crystal  symmetry  case  functional  remark  result  experiment
ZnBe2BaB2O6F2  #147  -  HSE06  -  a 4.597 Å; cell length c 7.786 Å; calculated density 4.386 g/cm^3; nearest-neighbor distance averaged over all atoms 1.595 Å  a = 4.6, c = 7.704 Å (293 K, X-ray diffraction)
MnP-type NiSi  -  -  r²SCAN  -  a 5.091 Å; unit-cell parameter b 3.357 Å; cell length c 5.567 Å; calculated density 6.058 g/cm^3; nearest-neighbor distance averaged over all atoms 2.264 Å; d_min(Ni–first shell) 2.264 Å  a = 5.182, b = 3.334, c = 5.619 Å (powder X-ray diffraction, on the paper's own axes), density = 5.93 g/cm³
RuNiLaBaO6  #82  -  r²SCAN  -  a 5.581 Å; cell length c 8.030 Å; calculated density 7.063 g/cm^3; nearest-neighbor distance averaged over all atoms 2.098 Å  -
Co2RuFeY4  #6  (010) plane strained biaxially by -0.75%  PBEsol  -  a 5.389 Å; unit-cell parameter b 3.916 Å; cell length c 7.917 Å; calculated density 6.539 g/cm^3; nearest-neighbor distance averaged over all atoms 2.537 Å; d_min(Fe–first shell) 2.208 Å  -
PdO2F2  #2  -  HSE06+D3  -  a 4.856 Å; unit-cell parameter b 5.378 Å; cell length c 5.636 Å; calculated density 4.567 g/cm^3; nearest-neighbor distance averaged over all atoms 1.693 Å; d_min(F–first shell) 1.972 Å  -
Ni2Pt2FeMn  #3  -  PBEsol  -  a 4.417 Å; unit-cell parameter b 2.660 Å; cell length c 6.343 Å; calculated density 13.79 g/cm^3; nearest-neighbor distance averaged over all atoms 2.516 Å; conventional-cell β 92.56 degrees  -
Mo2SSe3  #156  (0001) plane strained biaxially by -3%  r2SCAN+D3(BJ)  -  a 3.170 Å; cell length c 13.00 Å; calculated density 6.766 g/cm^3; nearest-neighbor distance averaged over all atoms 2.466 Å; d_min(Mo–first shell) 2.392 Å; maximum first-shell Mo–neighbour separation r_max 2.509 Å  -
GaCoSc2  #123  -  r²SCAN  -  a 3.248 Å; cell length c 6.571 Å; calculated density 5.235 g/cm^3; nearest-neighbor distance averaged over all atoms 2.789 Å  -
β-PbO  #57  at p = 1 GPa  HSE06+D3  -  a 5.878 Å; unit-cell parameter b 5.543 Å; cell length c 4.690 Å; calculated density 9.700 g/cm^3; nearest-neighbor distance averaged over all atoms 2.218 Å; d_min(Pb–first shell) 2.218 Å  PbO (Pbcm): a = 5.891, b = 5.489, c = 4.775 Å (diffraction, on the paper's own axes); PbO (β, orthorhombic (massicot), Pbcm) at ambient pressure: density = 9.6 g/cm³
Nb3Mn5Co3Zn  P3m1  -  PBEsol  -  a 4.699 Å; cell length c 7.677 Å; calculated density 9.000 g/cm^3; nearest-neighbor distance averaged over all atoms 2.439 Å  -
SnPt8  #139  -  r²SCAN  -  a 8.421 Å; cell length c 3.996 Å; calculated density 19.68 g/cm^3; nearest-neighbor distance averaged over all atoms 2.804 Å; d_min(Sn–first shell) 2.808 Å; maximum first-shell Sn–neighbour separation r_max 2.814 Å  -
ErSeI  Pmmn  +1% biaxial strain in the (001) plane  rVV10  not the ground state  a 4.265 Å; unit-cell parameter b 5.727 Å; cell length c 8.557 Å; calculated density 5.929 g/cm^3; nearest-neighbor distance averaged over all atoms 2.936 Å; d_min(I–first shell) 3.058 Å  -
tetragonal perovskite NbKO3  -  -  HSE06  -  a 3.956 Å; cell length c 4.127 Å; calculated density 4.627 g/cm^3; nearest-neighbor distance averaged over all atoms 2.079 Å  a = 3.997 Å (tetragonal perovskite); NbKO3 (rhombic, Amm2): density = 4.64 g/cm³
CBr2Se4  #33  uniaxial strain ∥ [010]: +0.75%  HSE06+D3  -  a 21.20 Å; unit-cell parameter b 4.475 Å; cell length c 8.554 Å; calculated density 3.992 g/cm^3; nearest-neighbor distance averaged over all atoms 2.114 Å; d_min(C–first shell) 1.828 Å  CBr2Se4 (Pna21): a = 21.169, b = 4.176, c = 8.496 Å (diffraction, on the paper's own axes)
W3MoO12  I4mm  at 3 GPa  HSE06  -  a 7.445 Å; cell length c 7.875 Å; calculated density 6.388 g/cm^3; nearest-neighbor distance averaged over all atoms 1.803 Å; d_min(Mo–first shell) 1.701 Å; maximum first-shell Mo–neighbour separation r_max 1.876 Å  -
ZnN6  #5  at p = 2 GPa  r²SCAN  -  a 11.06 Å; unit-cell parameter b 5.346 Å; cell length c 6.533 Å; calculated density 2.752 g/cm^3; nearest-neighbor distance averaged over all atoms 1.281 Å; d_min(Zn–first shell) 1.952 Å  -
Al4Ga4P5As3  #156  -  r²SCAN  -  a 3.907 Å; cell length c 25.75 Å; calculated density 3.739 g/cm^3; nearest-neighbor distance averaged over all atoms 2.391 Å  -
NiZr3O  #63  uniaxial strain ∥ [100]: +0.5%  r²SCAN  -  a 3.352 Å; unit-cell parameter b 10.93 Å; cell length c 8.778 Å; calculated density 7.197 g/cm^3; nearest-neighbor distance averaged over all atoms 2.369 Å; d_min(Ni–first shell) 2.652 Å  -
Hf3SiO  #63  at p = 6 GPa  r²SCAN  -  a 3.394 Å; unit-cell parameter b 10.81 Å; cell length c 8.290 Å; calculated density 12.66 g/cm^3; nearest-neighbor distance averaged over all atoms 2.320 Å; d_min(Si–first shell) 2.628 Å  -
LiOsF6  R-3  -  HSE06  doubtful: two programs disagree under PBEsol  a 5.280 Å  a = 5.106, c = 13.611 Å (299 K, synchrotron powder XRD)
Ir2Sc4Li  #166  -  PBEsol  -  a 4.538 Å; cell length c 21.90 Å; calculated density 7.286 g/cm^3; nearest-neighbor distance averaged over all atoms 2.729 Å  -
orthorhombic TiCdO3  #62  uniaxial strain ∥ [001]: -0.8%  r²SCAN  -  a 5.455 Å; unit-cell parameter b 7.654 Å; cell length c 5.280 Å; calculated density 6.275 g/cm^3; nearest-neighbor distance averaged over all atoms 2.025 Å; d_min(Ti–first shell) 1.966 Å  TiCdO3 (Pnma): a = 5.422, b = 7.62, c = 5.307 Å (295 K, neutron powder diffraction, on the paper's own axes); unstrained TiCdO3 (perovskite type, Pnma): density = 6.33 g/cm³ (X-ray cell volume)
Bi2O2S  #58  -  PBEsol  -  a 3.822 Å; unit-cell parameter b 11.91 Å; cell length c 3.820 Å; calculated density 9.209 g/cm^3; nearest-neighbor distance averaged over all atoms 2.452 Å  a = 3.874 Å (X-ray diffraction, on the paper's own axes)
AlLa2Si  #38  -  r²SCAN  -  a 6.954 Å; unit-cell parameter b 4.650 Å; cell length c 13.59 Å; calculated density 5.033 g/cm^3; nearest-neighbor distance averaged over all atoms 2.891 Å; d_min(Al–first shell) 2.629 Å  -
Pd2La3Ge4  #12  uniaxial strain ∥ [010]: -1%  r²SCAN  -  a 11.52 Å; unit-cell parameter b 4.290 Å; cell length c 8.636 Å; calculated density 7.308 g/cm^3; nearest-neighbor distance averaged over all atoms 2.724 Å; d_min(La–first shell) 3.233 Å  -
VGe2  #180  (0001) plane strained biaxially by -1%  r²SCAN  -  a 4.729 Å; cell length c 6.587 Å; calculated density 7.661 g/cm^3; nearest-neighbor distance averaged over all atoms 2.583 Å; d_min(Ge–first shell) 2.581 Å; maximum first-shell Ge–neighbour separation r_max 2.738 Å  VGe2 (C40 (CrSi2 type), P6222): a = 4.806, c = 6.634 Å (metastable, synthesized at high pressure, X-ray powder diffraction)
CuAgIrBr6  R3  +1.2% biaxial strain in the (0001) plane  r2SCAN+D3(BJ)  -  a 6.697 Å; cell length c 17.66 Å; calculated density 6.123 g/cm^3; nearest-neighbor distance averaged over all atoms 2.544 Å; d_min(Cu–first shell) 2.627 Å; maximum first-shell Cu–neighbour separation r_max 2.651 Å  -
Ni2CoMn  #47  (001) plane strained biaxially by -0.75%  PBEsol  -  a 2.444 Å; unit-cell parameter b 3.477 Å; cell length c 4.964 Å; calculated density 9.105 g/cm^3; nearest-neighbor distance averaged over all atoms 2.436 Å; d_min(Ni–first shell) 2.428 Å  -
Ga2CaSr2P4  #1  uniaxial strain ∥ [100]: +1%  r²SCAN  -  a 6.658 Å; unit-cell parameter b 8.190 Å; cell length c 8.237 Å; calculated density 3.648 g/cm^3; nearest-neighbor distance averaged over all atoms 2.578 Å; d_min(Ga–first shell) 2.365 Å  -
Pd5Mo  #189  -  r²SCAN  -  a 4.801 Å; cell length c 4.460 Å; calculated density 11.71 g/cm^3; nearest-neighbor distance averaged over all atoms 2.735 Å  -
Au5Li  #10  -  PBEsol  doubtful  a 3.938 Å  -
LaFe2Ga  P63/mmc  spins ferromagnetic  PBEsol  -  a 4.164 Å; cell length c 9.807 Å; calculated density 7.224 g/cm^3; nearest-neighbor distance averaged over all atoms 2.460 Å  -